Calculated properties

According to rev-vdW-DF2, Sc4FeZnAlGa in R3m, no. 160 has a mean density of states in a window of roughly ±0.2 eV centred on EF of 0.554 states/eV per atom.

According to PBEsol+U, Ti3InN in Pm-3m has an average volume per atom of 15 Å³/atom.

At the MACE-MPA-0 (machine-learned potential) level, MnAl2Ge in P63/mmc shows a single-crystal elastic constant C44 of 52.41 GPa and a VRH Poisson's ratio of 0.393.

At the EAM (force field) level, intermetallic CoCu7 in P2/m, no. 10 (remark: without LO-TO splitting) shows a highest optical phonon frequency at Γ of 286 cm-1.

According to PBEsol+D3, the zinc bismuth telluride ZnBi2Te in R3m, no. 160 has a G_VRH of 15.29 GPa, a modulus of elasticity (Hill average) of 40.77 GPa, a single-crystal elastic constant C11 of 64.95 GPa, a single-crystal elastic constant C12 of 32.22 GPa, a single-crystal elastic constant C13 of 28.32 GPa and a single-crystal elastic constant C33 of 59.52 GPa.

According to PET-OMAD-S (machine-learned potential), Hg4S2SeTe in P-4m2, no. 115 (remark: without LO-TO splitting) has a highest optical phonon frequency at Γ of 230 cm-1.

At the GGA-PBEsol level, intermetallic NbFe3 in Pm-3m, no. 221 shows a mean density of states in a window of roughly ±0.2 eV centred on EF of 1.082 states/eV per atom, an average Fermi velocity of 3.472 10⁵ m/s, a spin polarization near the Fermi level of -37.16 %, a G_VRH of 88.62 GPa, a modulus of elasticity (Hill average) of 236.1 GPa and a single-crystal elastic constant C11 of 295.3 GPa.

According to r²SCAN+D3(BJ), MgCdGe2As4 in P1, no. 1 (remark: doubtful: it includes the strain energy of another functional's geometry) has a ΔHf of -0.2 eV per atom.

According to rev-vdW-DF2, Re3Se2Te4 in P3m1 has an average volume per atom of 25 Å³/atom.

At the HISS+SOC level, intermetallic Nb16CuPt in Cmmm, no. 65 (biaxially strained by +2.4% in the (010) plane, cell otherwise fixed) shows a mean density of states in a window of roughly ±0.4 eV centred on EF of 0.830 states/eV per atom.

At the HSE level, thortveitite (Sc2Si2O7) in C2/m shows an average volume per atom of 12 Å³/atom. Measurements on it find a volume of 11.47 Å³/atom (diffraction).

According to HSE06+D3(BJ), C26H18Se2 in P-1, no. 2 (pressure: 1 GPa) has a calculated lowest direct bandgap of 2.629 eV.

At the rev-vdW-DF2 level, zirconium triselenide in Cmcm, no. 63 shows an average volume per atom of 24 Å³/atom. Measurements on ZrSe3 (P21/m) find a volume of 23.74 Å³/atom (diffraction).

According to PET-MAD-S 1.6 (machine-learned potential), SrPbW2Se8 in I-4 has a single-crystal elastic constant C44 of 8.67 GPa, a VRH Poisson's ratio of 0.368, a polycrystalline longitudinal elastic wave velocity vl of 2.752 km/s, a vt (polycrystal) of 1.257 km/s and a Debye characteristic temperature from elastic data of 136.8 K.

At the GGA-PBEsol level, AgCuAuI2Br2 in Ama2, no. 40 shows a ΔHf of -0.3 eV per atom.

At the PET-MAD-S 1.6+D3(BJ) (machine-learned potential) level, Bi4Ga4Se8TeS3 in Pm shows a G_VRH of 17.26 GPa, a modulus of elasticity (Hill average) of 44.10 GPa and a VRH Poisson's ratio of 0.278.

According to HISS, intermetallic V4Mn in I4/m, no. 87 has an average volume per atom of 12 Å³/atom.

At the mTASK level, KNiO6I in P312, no. 149 (remark: doubtful) shows a reciprocal of the direction-averaged inverse hole effective mass of 4.534 m_0.

At the r²SCAN level, AlGa in Cmcm (remark: without LO-TO splitting) shows a highest optical phonon frequency at Γ of 270 cm-1.

At the LDA level, the potassium scandium hydride K2ScH5 in P4/mmm, no. 123 (using the K2AlH5 cell parameters) shows a G_VRH of 16.90 GPa, a modulus of elasticity (Hill average) of 44.10 GPa, a single-crystal elastic constant C11 of 57.06 GPa, a single-crystal elastic constant C12 of 12.44 GPa and a single-crystal elastic constant C13 of 25.19 GPa.

At the vdW-DF-cx level, titanium aluminum carbide 312 MAX phase (+3% shear deformation between [1-100] and [0001]) shows a mean density of states in a window of roughly ±0.4 eV centred on EF of 0.327 states/eV per atom.

At the LDA level, α-lead dioxide (uniaxial [100] strain of -0.8%) (remark: doubtful: it relaxed to a cell whose proportions differ from the given one's by over 8%) shows a strain-induced change in total energy of 0.512 meV/atom and a stress along the uniaxial loading direction (positive for tension) of -1.510 GPa.

At the GGA-PBEsol level, mercury(II) molybdate in P2/c, no. 13 shows an electron effective mass of 0.89 m_0.

At the r²SCAN level, intermetallic Mg3LiAg2 in P4/mmm, no. 123 shows an average volume per atom of 18 Å³/atom.

According to HSE, the calcium iron niobium oxide Ca3FeNb2O9 in P-3m1, no. 164 (pressure: 12 GPa) (remark: doubtful: a missing or small moment may come from starting with too little spin, or none) has a total magnetic moment per atom of 0.0 Bohr magnetons per atom.

According to r²SCAN, ScB4N5 in Imm2, no. 44 has a median of the optical transition energies of 7.715 eV.

At the r²SCAN+D3(BJ) level, C5H4N2O3Se2 in P-1, no. 2 shows a reciprocal of the direction-averaged inverse hole effective mass of 2.218 m_0.

According to GGA-PBEsol, ScSnN2 in P4/mmm has a lowest zone-center optical phonon frequency (negative if imaginary) of 153.3 cm-1.

According to LDA, oxygen in P42/mnm, no. 136 has an average volume per atom of 15 Å³/atom.

According to AM05, intermetallic WZn7 in Fm-3m, no. 225 has a mean density of states in a window of roughly ±0.2 eV centred on EF of 0.247 states/eV per atom.

According to PET-OMat-S (machine-learned potential), Pt5Ni2Si2Ge2 in P3m1, no. 156 has a G_VRH of 19.83 GPa, a modulus of elasticity (Hill average) of 57.18 GPa, a single-crystal elastic constant C11 of 240.4 GPa, a single-crystal elastic constant C12 of 148.4 GPa, a single-crystal elastic constant C13 of 140.8 GPa and a single-crystal elastic constant C33 of 171.0 GPa.

At the HSE level, Ti8MgPdZn2 in I4/mmm (remark: doubtful: it includes the strain energy of another functional's geometry) shows a ΔHf of -0.2 eV per atom.